DFT results

According to PBE, rutile NbO2 (space group P42/mnm) has a near-Fermi-level density of states (DOS, window half-width ≈ 0.2 eV) of 0.521 states/eV per atom, a Voigt–Reuss–Hill shear modulus of 99.31 GPa, a Young's modulus (Voigt–Reuss–Hill average) of 261.2 GPa, a single-crystal elastic constant C11 of 322.7 GPa, a single-crystal elastic constant C12 of 231.8 GPa and a single-crystal elastic constant C13 of 166.2 GPa. When NbO2 (tetragonal, I41/a) is measured, the shear modulus is 97.7 GPa (298 K, Hill average from single-crystal constants, ultrasonic pulse).
According to MS2, Ga6NP3Sb2 (space group P3m1) (remark: doubtful) has a near-Fermi-level density of states (DOS, window half-width ≈ 0.4 eV) of 0.068 states/eV per atom.
At the PBE+D3(BJ) level, orthorhombic LaSbN2I2 (space group Pmm2) shows an enthalpy of formation of -0.52 eV atom⁻¹.
At the rev-vdW-DF2 level, trigonal GeBi4Te7 (space group P-3m1) shows a direction-averaged hole mass mh (harmonic mean) of 0.085 m₀.
At the r2SCAN level, cubic IrCu3 (space group Fm-3m) shows a volume per atom of 12.4 A^3/atom.
According to r2SCAN, rhombohedral ordered In0.5Al1.5O3 (space group R-3) has a B0 of 194 GPa.
At the PBE level, NaInTe2 (space group I4/mcm) shows an average electron effective mass of 0.22 m₀.
At the PBEsol level, Pb3C2Ge (space group P3m1) shows a volume per atom of 22.4 A^3/atom.
According to PBEsol, a sheet of In2Ga4Se3S3 (remark: doubtful) has an IP of 6.02 eV.
According to PBE+U, orthorhombic Pb3HfTi2O9 (space group Cmmm) (remark: doubtful) has an average electron effective mass of 0.81 m₀.
At the PBEsol level, monoclinic ordered NiGe0.125Si0.875 (space group Pm) (uniaxial strain ε = +3.6% along [001]) shows a near-Fermi-level density of states (DOS, window half-width ≈ 0.4 eV) of 0.324 states/eV per atom.
At the r2SCAN level, 3R-TaS2 (space group R3m) shows a near-Fermi-level density of states (DOS, window half-width ≈ 0.2 eV) of 0.702 states/eV per atom and a mean Fermi speed of 2.862 10⁵ m/s.
According to PBE, monoclinic ordered ZnSn0.5Si0.5N2 (space group Pc) has an average electron effective mass of 0.18 m₀.
At the PBE level, tetragonal ordered CdSe0.25Te0.75 (space group P-4m2) shows a single-crystal elastic constant C13 of 31.12 GPa, a single-crystal elastic constant C33 of 47.08 GPa, a single-crystal elastic constant C44 of 17.99 GPa, a Poisson's ratio νH in the Hill approximation of 0.338, a longitudinal sound velocity vl (polycrystalline) of 3.182 km/s and a shear sound speed (polycrystalline) of 1.573 km/s.
According to optB88-vdW, IrRhCo2 (space group Cm) (-1% uniaxial strain along [010]) has a total magnetic moment per atom of 0.53 μB/atom.
At the PET-OMAD-S (machine-learned potential) level, MAX-phase Ti2GaC shows an enthalpy of formation of -0.83 eV atom⁻¹.
According to rev-vdW-DF2, SbMnO3 (space group I4mm) has an enthalpy of formation of -1.46 eV atom⁻¹.
At the HSE06 level, trigonal AlBN2 (space group P3m1) (-4.5% biaxial strain parallel to (0001)) shows a calculated Eg of 4.67 eV.
According to PBE, orthorhombic RuPt2 (space group Immm) has a near-Fermi-level density of states (DOS, window half-width ≈ 0.2 eV) of 1.605 states/eV per atom and a mean Fermi speed of 3.357 10⁵ m/s.
According to PBE, tetragonal CaMnSb2 (space group I4/mmm) (remark: not the ground state) has a near-Fermi-level density of states (DOS, window half-width ≈ 0.2 eV) of 0.631 states/eV per atom, a spin polarization near EF of -4.09 % and a largest single-site spin moment (m_max) of 3.419 μ_B.
According to PBE+D3(BJ), trigonal Zn2Al2S5 (space group P-3m1) has a crystal density of 3.740 g cm⁻³, a mean NN distance of 2.415 Å, a unit-cell edge length a of 3.500 Å, a c lattice constant of 14.44 Å and a ⟨dNN⟩ (Al site, 3-fold coordination) of 2.307 Å.
At the PET-OMat-S (machine-learned potential) level, rhombohedral ordered GaP0.6As0.4 (space group R3m) (uniaxial strain ε = -3% along [1-100]) shows a volume per atom of 21.6 A^3/atom.
At the r2SCAN level, A15 Cr3Pt (space group Pm-3n) (started as Pm-3n) shows a volume per atom of 12.4 A^3/atom. When it is measured, the volume is 13.08 Å³/atom (diffraction).
According to r2SCAN, tetragonal NiPdGe (space group P4/nmm) has an enthalpy of formation of -0.45 eV atom⁻¹.
At the LDA level, NiSbTe4 (space group P2/m) (+1.6% uniaxial strain along [100]) shows a near-Fermi-level density of states (DOS, window half-width ≈ 0.2 eV) of 0.584 states/eV per atom.
At the rigid-ion Morse (force field) level, orthorhombic ordered Sn0.5Ge0.5O2 (space group Cmmm) (-3% biaxial strain parallel to (010)) shows an elastic strain energy of 42.76 meV per atom and an average in-plane stress (tensile positive) of -22.89 GPa.
At the Stillinger-Weber (force field) level, trigonal ordered ZnS0.625Se0.375 (space group P3m1) shows a Voigt–Reuss–Hill shear modulus of 30.34 GPa, a Young's modulus (Voigt–Reuss–Hill average) of 81.22 GPa, a single-crystal elastic constant C11 of 124.3 GPa, a single-crystal elastic constant C12 of 63.81 GPa, a single-crystal elastic constant C13 of 61.17 GPa and a single-crystal elastic constant C33 of 134.7 GPa.
At the PBE level, orthorhombic HfNbTi2O8 (space group Cmm2) shows a volume per atom of 11.6 A^3/atom.
At the PBE level, tetragonal ordered Sr0.5Ca0.5RuO3 (space group I-42m) shows a unit-cell edge length a of 5.489 Å, a c lattice constant of 7.990 Å, a crystal density of 5.875 g cm⁻³, a mean NN distance of 2.095 Å, a shortest Ca nearest-neighbour distance of 2.415 Å and a largest Ca–ligand distance in the first coordination shell of 2.415 Å.
At the r2SCAN level, SnC5 (space group P3m1) shows a crystal density of 5.704 g cm⁻³, a mean NN distance of 1.666 Å, a unit-cell edge length a of 2.670 Å, a c lattice constant of 8.431 Å and a ⟨dNN⟩ (Sn site, 4-fold coordination) of 2.519 Å.
At the PET-OMat-S (machine-learned potential) level, orthorhombic ordered W0.5Mo0.5RuCo2 (space group Amm2) shows an enthalpy of formation of -0.07 eV atom⁻¹.
At the PET-OMat-S (machine-learned potential) level, monoclinic Ta2Nb5C7 (space group C2/m) (C2/m ordered phase, 33% dissimilar pairs) shows a volume per atom of 11.4 A^3/atom.